formula & space group & system & functional & remark & result & expt. \\
\hline
tellurium(IV) oxide & Fdd2 & +2% isotropic strain within the (001) plane & r2SCAN+rVV10 & - & calculated direct gap Eg,dir 4.138 eV & unstrained TeO2 (alpha-TeO2 (paratellurite), P41212): smallest direct gap 3.79 eV (powder, diffuse reflectance spectroscopy) \\
Zr3Se5Te & P3m1 & - & r2SCAN+rVV10 & - & near-Fermi-level density of states (DOS, window half-width ≈ 0.2 eV) 0.150 states/eV per atom & - \\
Pb3S2BrCl & Cm & - & HSE06 & - & lowest optical-branch frequency at the BZ center (negative for an imaginary mode) 33.41 cm⁻¹ & - \\
Be2Cd2S3Te & R3m & - & vdW-DF3-opt2 & - & hole eff. mass (directional harmonic avg.) 0.358 m_0 & - \\
rock-salt NbC & Fm-3m & +2.25% uniaxial strain along [111] & r2SCAN & - & near-Fermi-level density of states (DOS, window half-width ≈ 0.2 eV) 0.358 states/eV per atom; mean Fermi speed 8.265 10⁵ m/s; elastic strain energy 7.593 meV/atom; stress along the uniaxial loading direction (positive for tension) 9.950 GPa & - \\
AlSiCN & P3m1 & - & PBEsol & without LO-TO splitting & top zone-centre optical mode 791 cm⁻¹ & - \\
Sr2Hf3O8 & C2/m & under 3 GPa pressure & r2SCAN & - & unit cell dimension a 11.71 Å; unit-cell edge length b 6.477 Å; cell parameter along the c axis 5.421 Å; density ρ 7.246 g/cm3; avg. NN distance rNN 2.115 Å; smallest first-neighbour distance of hafnium 2.030 Å & - \\
Hf4IrAu & P4/mmm & - & mBEEF & - & near-Fermi-level density of states (DOS, window half-width ≈ 0.4 eV) 0.541 states/eV per atom & - \\
Rb2Li2ThO4 & C2/m & - & r2SCAN+D3(BJ)-ATM & - & formation energy -2.52 eV atom⁻¹ & - \\
MgZnCd2S2Se2 & Pm & - & HSE06 & - & bulk elastic modulus 57 GPa & - \\
NbCuIn2 & P4/mmm & - & HSE06 & - & cell volume per atom 18.0 Å³/atom & - \\
Ba2IrAgN & P4/mmm & - & r2SCAN-L & - & near-Fermi-level density of states (DOS, window half-width ≈ 0.4 eV) 0.400 states/eV per atom & - \\
Y3N2 & R-3m & - & vdW-DF3-opt2 & doubtful: it includes the strain energy of another functional's geometry & formation energy -1.54 eV atom⁻¹ & - \\
Hg2WMoN4 & P-6m2 & - & r2SCAN-L & - & near-Fermi-level density of states (DOS, window half-width ≈ 0.2 eV) 0.429 states/eV per atom & - \\
Rb3NaI4 & Cmmm & - & PET-OMat-S (machine-learned potential) & - & Hill-averaged shear modulus GH 5.11 GPa; Young's modulus (Voigt–Reuss–Hill average) 13.11 GPa; Hill-averaged Poisson ratio 0.282; longitudinal sound speed in the polycrystalline material 2.227 km/s; vt (polycrystal) 1.226 km/s; Debye temperature ΘD from the average sound velocity 111.9 K & - \\
Cu2ZnSiS2Se2 & C2 & - & PBEsol & - & cell volume per atom 19.1 Å³/atom & - \\